Formula; Space group; Case; Functional; Remark; Result; experiment
antifluorite Ca₂Sn; -; +1% uniaxial strain along [001]; DFT (r2SCAN); -; "total energy per atom referenced to zero strain 0.677 meV per atom; uniaxial stress σ (positive in tension) 0.641 GPa"; -
CoSi; Pnma; -0.5% uniaxial strain along [010]; OFR2; -; calculated E_gap 0.00 eV; -
tetragonal Heusler FeRh₂Sn; -; -; DFT (PBEsol); -; "density of states N(E) averaged over approximately E_F ± 0.4 eV 0.827 states/eV per atom; spin polarization near the Fermi level -59.74 %; maximum local spin moment 3.105 Bohr magnetons"; -
Ti₂NiAu; P4mm; -1.2% biaxial strain in the (100) plane; DFT (r2SCAN); -; atomic volume 15.0 Å³/atom; -
YNiMnZn; R3m; -; DFT (r2SCAN); -; calculated E_gap 0.00 eV; -
Cd₂Zn₃S₂Se₃; R3m; +2% biaxial strain in the (11-20) plane, other dimensions held; hybrid DFT (HSE06); -; calculated E_gap 1.57 eV; -
MgHg₃SeTe₃; R3m; +0.8% biaxial strain in the (0001) plane; DFT (PBEsol); without LO-TO splitting; ω_max(Γ) 252 cm^-1; -
CdSnBr₄; C2/m; -; evGW0@r2SCAN; -; calculated E_gap 3.68 eV; -
wolframite-type MgMoO₄; P2/c; -3.6% biaxial strain in the (001) plane, other dimensions held; DFT (r2SCAN); -; ε(0) 14.2; unstrained MgMoO4 (C2/m): static permittivity = 7 (polycrystal, microwave measurement)
Sc2HfCu; P4/mmm; -0.5% uniaxial strain along [001]; DFT (r2SCAN); -; "lattice parameter a 3.170 angstrom; c lattice constant 7.982 angstrom; crystallographic density D_x 6.873 g/cm³; nearest-neighbor distance averaged over all atoms 2.902 angstrom; minimum first-shell coordination distance d_min of Sc 2.813 angstrom; distance from Sc to its farthest first-shell neighbor 3.400 angstrom"; -
Mg₃Zn₅S₅Te₃; P3m1; -; M06-2X; -; calculated smallest direct gap 3.752 eV; -
In2GaAl3Sb6; C222; -; DFT (r2SCAN); -; atomic volume 31.1 Å³/atom; -
WAgPtNi; I4̄m2; on the lattice of WRhPtNi; DFT (r2SCAN); -; "nearest-neighbor distance averaged over all atoms 2.682 angstrom; average distance from the Ag site to its 12 nearest neighbors 2.686 angstrom"; -
InAlSb2; Pmmn; -; DFT (r2SCAN); -; formation energy 0.03 eV/atom; -
Ca2IrH5; I4mm; -; DFT (LDA); -; hole conductivity effective mass (directional harmonic mean) 0.981 m₀; -
Pd₂AuIn; P4/mmm; -; AM05; doubtful; ⟨v_F⟩ 5.551 10⁵ m/s; -
SnPtS₃Te; Pm; -; r2SCAN+D3(BJ); -; "lattice parameter a 5.816 angstrom; cell length b 3.736 angstrom; c lattice constant 6.405 angstrom; crystallographic density D_x 6.417 g/cm³; nearest-neighbor distance averaged over all atoms 2.467 angstrom; average bond length from Te to its 3 closest atoms 2.705 angstrom"; -
MgZn₅S₄Te₂; P3m1; -; DFT (PBEsol); -; calculated E_gap 0.15 eV; -
PdNi₅; P6̄m2; -; DFT (PBEsol); -; atomic volume 11.3 Å³/atom; -
In₃AlAsP₃; Pmm2; -; DFT (PBEsol); without LO-TO splitting; ω_max(Γ) 401 cm^-1; -
CdPbTeO₆; P312; -; DFT (PBEsol); -; atomic volume 13.5 Å³/atom; -
As₄Te₄SeS; P2/m; -; DFT (LDA); -; wavenumber of the lowest-lying optical phonon at the Brillouin zone centre (negative if imaginary) 54.18 cm^-1; -
GaBP₂; R3m; +1% biaxial strain in the (10-10) plane; DFT (r2SCAN); -; atomic volume 16.1 Å³/atom; -
BaAgSi₂P₃; P2₁/m; on the lattice of BaCuSi2P3; DFT (PBEsol); doubtful; ε(0) 17.2; -